r2SCAN with independent particles and HSE06's gap, at long wavelengths gives Ca3SbBO3 (space group P63/mmc) a static birefringence Δn (IPA) of 0.060 and a long-wavelength refractive index (IPA) of 2.25.
r2SCANh gives SbB3O6 (space group C2) an atomic volume of 11.0 Å³ per atom.
r2SCAN+rVV10 predicts that Sr5Si2Bi (space group I4/mcm) has a mass per unit volume of 4.36 g/cc, a ΔE vs. competing phases of -31 meV atom⁻¹, a cohesive energy of the solid of 3.47 eV atom⁻¹ and a total DOS at the Fermi energy of 0.05 per eV per atom.
r2SCAN meta-GGA gives ErAgO2 (space group R-3m) an average sound velocity vm of 2.13 km/s, a maximum sound velocity over all directions of 5.96 km/s, a speed of the slowest acoustic mode in its slowest direction of 1.10 km/s, a characteristic acoustic impedance of the polycrystalline material of 36.5 MRayl and a Cahill's glass limit of the phonon thermal conductivity at 300 K of 0.70 W/(m·K).
HSE06 hybrid DFT gives Tl2FeF5 (space group P4/mmm) a birefringence at 193 nm from the HSE06 band structure of 0.204 and a n(193 nm, HSE06) of 2.41.
r2SCAN meta-GGA gives CdI2-type RhTe2 a r.m.s. velocity on the Fermi surface of 7.09 10⁵ m/s, a plasma frequency ωp along a of 5.82 eV, a ħω_p,b of 5.82 eV and a c-axis plasma energy ħω_p of 4.41 eV.
r2SCAN meta-GGA gives TiTa4W3 (space group Pmmm) a net magnetic moment μ of 0.00 μB/atom.
r2SCAN meta-GGA predicts that ZnSnN2 (space group P3m1) (temperature: 300) has a κL along c at 300 K (r2SCAN-BTE) of 8.18 W/(m·K) and a κL(isotopically pure)/κL(natural) − 1 (r2SCAN, 300 K) of 1.5 %.
r2SCAN+rVV10 predicts that an anticotunnite Rb2S(110) slab has a surface energy of 0.36 J m-2.
r2SCAN meta-GGA predicts that the (111) surface of RhIrIn2 (space group Fm-3m) has a work function Φ of 4.68 eV.
r2SCAN meta-GGA predicts that ordered Mg0.4Cd0.6Se (space group I-4m2) has an atomic volume of 27.8 Å³ per atom.
Meep, on r2SCAN gives Y6MnBi2 (space group P-62m) a wire-grid polarizer extinction ratio at 193 nm of 16.6 dB and a transmittance of the wire-grid polariser at a wavelength of 193 nm of 28 %.
HSE06 hybrid DFT gives KYTe2 (space group R-3m) a net magnetic moment μ of 0.00 μB/atom.
r2SCAN meta-GGA gives CaSc3AsSe3 (space group Pm-3m) a net magnetic moment μ of 0.00 μB/atom.
r2SCAN meta-GGA predicts that the (301) surface of Pt8Zn (space group I4/mmm) has a work function Φ of 5.54 eV.
r2SCAN+rVV10 predicts that PdIn3Sn4 (space group I4/mmm) has a formation energy from the elements of 0.07 eV atom⁻¹.
HSE06 hybrid DFT gives AgHg2AlSe4 (space group I-4) an atomic volume of 27.0 Å³ per atom.
r2SCAN+DMFT at 600 K with no U on the anions gives ε-Ti2N an optical spectral weight ratio SW_DMFT/SW_band (0.5 eV cutoff) of 92 %, a light transmittance τv (10 nm film, DMFT) of 25 %, a solar absorptivity of the planar metal surface from dynamical mean-field theory of 47 %, a DMFT absorption coefficient at 633 nm of 58.5 per μm, a 633 nm optical reflectivity within DMFT of 51 % and a paramagnetic gap from the DMFT optics calculation of 0.0 eV.
r2SCAN meta-GGA predicts that Pb3TiO5 (space group P2_1) has a formation energy from the elements of -1.94 eV atom⁻¹.
DFT (PBEsol) predicts that a ZrMnSi2(103) slab (space group Immm) has a surface energy of 2.18 J m-2.
HSE06 hybrid DFT gives SrSiO3 (space group P-1) a calculated Eg of 6.39 eV.
r2SCAN meta-GGA predicts that a Pt2Si(101) slab (space group I4/mmm) has a work function Φ of 4.96 eV. Experimentally, Pt2Si (I4/mmm) has a work function of 5.6 eV (approximate mid-value of reported values).
HSE06 hybrid DFT predicts that CaSn2O5 (space group Pbam) has a calculated Eg of 3.97 eV.
r2SCAN meta-GGA predicts that ScC (space group Pnma) has an atomic volume of 12.4 Å³ per atom.
r2SCAN+U+rVV10 predicts that β-FeMoO4 has a largest local moment of 3.45 Bohr magnetons, a μ0M of 0.00 T and an energetic preference for ferromagnetism over the lowest-lying alternative ordering of -1 meV per magnetic atom.
HSE06 hybrid DFT gives Mg2ZnTe3 (space group Cc) a calculated direct band gap of 2.85 eV, a bandgap calculated with spin–orbit coupling (SOC) of 2.56 eV, a mass per unit volume of 4.28 g/cc and a ΔE vs. competing phases of 11 meV atom⁻¹.
r2SCAN+rVV10 gives ThSn2 (space group Cmcm) a mass per unit volume of 9.22 g/cc, a ΔE vs. competing phases of -47 meV atom⁻¹, a cohesive energy of the solid of 5.05 eV atom⁻¹ and a total DOS at the Fermi energy of 0.34 per eV per atom.
r2SCAN meta-GGA gives FeSb3O7 (space group P2_1) a TDDFT absorption depth at 30.4 nm of 19.1 nm, a TDDFT absorption depth at 58.4 nm of 9.2 nm, a reflectivity at 30.4 nm (TDDFT) of 0.59 % and a reflectivity at 58.4 nm (TDDFT) of 9.8 %.
r2SCAN, harmonic predicts that Sr2CaPd (space group Pnma) has a softest optical mode frequency at the Γ point (r2SCAN, negative for an unstable mode) of 26 cm⁻¹, a highest Γ-point phonon frequency without LO-TO splitting (r2SCAN) of 177 cm⁻¹, a lowest r2SCAN vibrational frequency among modes that double the unit cell (negative for an imaginary mode) of 22 cm⁻¹, a frequency of the most unstable phonon mode from r2SCAN (negative, or 0 if all modes are stable) of 0 cm⁻¹, a maximum phonon frequency (r2SCAN) of 179 cm⁻¹ and a mean vibrational frequency from the r²SCAN functional of 92 cm⁻¹.
r2SCAN meta-GGA gives Ca3Au (space group Pnma) an atomic volume of 32.9 Å³ per atom. In experiments on Ca3Au (Pnma), the volume is 33.03 Å³/atom (diffraction).
r2SCAN meta-GGA predicts that a PdGeF6(10-11) slab (space group R-3) has a surface energy of 0.69 J m-2.
Boltzmann equation in the hybrid HSE06+D3 predicts that V3SCl7 (space group P3m1) (temperature: 300) (remark: without scattering by spins) has a mean phonon thermal conductivity at 300 K from Boltzmann transport with the HSE06 hybrid functional of 4.28 W/(m·K), a min. principal κL (300 K, BTE, HSE06) of 1.61 W/(m·K) and a max/min LTC anisotropy at 300 K (DFT-HSE06 + BTE) of 3.50.